Calculated properties

LDA gives the (110) face of orthorhombic TiSnS4 (space group Imma, #74) (film 7.5 angstroms in thickness) a CBM depth below vacuum of 5.75 eV. PBEsol predicts that the (010) face of monoclinic Ga3AlAs4 (space group Cm, #8) (film 4.1 angstroms in thickness) has a CBM depth below vacuum of 3.78 eV. PBE gives a nanosheet of monoclinic W2MoS5Se (space group Cm, #8) (1 layer thick) (remark: doubtful) a CBM depth below vacuum of 3.99 eV. PBE+D3(BJ) predicts that a nanosheet of trigonal HfSSe (space group P3m1, #156) (layer count 2) has a CBM depth below vacuum of 5.04 eV. HSE06 predicts that the (100) face of tetragonal AgCu2Cl3 (space group I-4m2, #119) (film 7.5 angstroms in thickness) has a CBM depth below vacuum of 4.05 eV. PBE+D3 gives the (010) face of orthorhombic Mg2CdZnO4 (space group Amm2, #38) (film 8.0 angstroms in thickness) a CBM depth below vacuum of 4.78 eV. LDA gives a nanosheet of antimonyl bromide a CBM depth below vacuum of 5.33 eV. PBEsol+D3(BJ) gives the (010) surface of HgZn3S4 (space group Cm) (3.9 Å film) a CBM depth below vacuum of 3.51 eV. r2SCAN predicts that a sheet of beta-PbO (space group Pbcm) (2 layers) has a CBM depth below vacuum of 2.11 eV. PBE0@PBE predicts that the (001) face of scheelite-type NaO4I (film 5.9 angstroms in thickness) has a CBM depth below vacuum of 4.53 eV. PBE predicts that the (10-10) face of hexagonal SnSiGe2 (space group P63mc, #186) (H-terminated 7.1 Å slab) has a CBM depth below vacuum of 3.76 eV. PBE gives the (110) face of chalcopyrite copper indium selenide (space group I-42d, #122) (film 6.2 angstroms in thickness) a CBM depth below vacuum of 4.33 eV. In the lab, CuInSe2 (chalcopyrite, I-42d) shows an electron affinity of 4.58 eV (300 K). PBE predicts that the (001) face of orthorhombic BaAg2SnS4 (space group I222, #23) (film 4.2 angstroms in thickness) has a CBM depth below vacuum of 3.79 eV. HSE06@PBE predicts that a nanosheet of rhombohedral InGaS2 (space group R3m, #160) (layer count 3) (remark: doubtful) has a CBM depth below vacuum of 4.79 eV. LDA gives a sheet of BiSbI6 a CBM depth below vacuum of 3.89 eV. PBE gives the (110) face of cubic lutetium(III) nitride (space group Fm-3m, #225) (film 10.1 angstroms in thickness) a CBM depth below vacuum of 2.40 eV. PBEsol predicts that the (110) face of cubic boron monoarsenide (space group F-43m, #216) (film 16.9 angstroms in thickness) has a CBM depth below vacuum of 4.87 eV. LDA gives the (111) face of cubic diamond (carbon) (H-terminated 10.3 Å slab) a CBM depth below vacuum of 1.04 eV. PBEsol gives a film with its surfaces parallel to the (100) planes of zirconium(IV) oxide (film thickness ~7 Å) a CBM depth below vacuum of 2.47 eV. PBEsol predicts that the (11-20) face of rhombohedral In2PAs (space group R3m, #160) (film 4.2 angstroms in thickness) has a CBM depth below vacuum of 3.64 eV. LDA predicts that the (100) face of orthorhombic copper silver sulfide (space group Cmcm, #63) (film 7.8 angstroms in thickness) has a CBM depth below vacuum of 4.36 eV. PBEsol gives a nanosheet of monoclinic Sb3GaSe2Te4 (space group Cm, #8) (layer count 2) (remark: doubtful) a CBM depth below vacuum of 4.52 eV. PBE0@PBE gives a sheet of MoSSe (space group P-3m1) (2 layers) a CBM depth below vacuum of 3.06 eV. PBE predicts that a nanosheet of Pb5Ge3Se8 (remark: doubtful) has a CBM depth below vacuum of 3.05 eV. PBE0@PBE predicts that a nanosheet of Sb8Te3S9 (remark: doubtful) has a CBM depth below vacuum of 3.88 eV. HSE06 gives the (11-20) face of trigonal InAlPSb (space group P3m1, #156) (film 8.5 angstroms in thickness) a CBM depth below vacuum of 3.52 eV. PBE gives the (11-20) face of trigonal Hg2SSe (space group P3m1, #156) (film 6.4 angstroms in thickness) a CBM depth below vacuum of 4.35 eV. PBEsol gives the (010) face of monoclinic Sn3Te2 (space group P21/m, #11) (film 6.0 angstroms in thickness) a CBM depth below vacuum of 4.16 eV. LDA gives the (110) face of zinc-blende indium monophosphide (space group F-43m, #216) (film 4.2 angstroms in thickness) a CBM depth below vacuum of 3.88 eV. Experiment gives the (110) surface of InP (F-43m) an electron affinity of 4.4 eV ((110) face, derived from the photoelectric threshold). SCAN predicts that a film with its surfaces parallel to the (001) planes of silicon(IV) oxide (roughly 9 Å in thickness, outermost O sites occupied by Se) has a CBM depth below vacuum of 3.97 eV. PBE predicts that the (010) face of orthorhombic barium diiodide (film 10.9 angstroms in thickness) has a CBM depth below vacuum of 2.56 eV. r2SCAN gives the (110) face of chalcopyrite copper indium ditelluride (film 8.9 angstroms in thickness) a CBM depth below vacuum of 3.83 eV.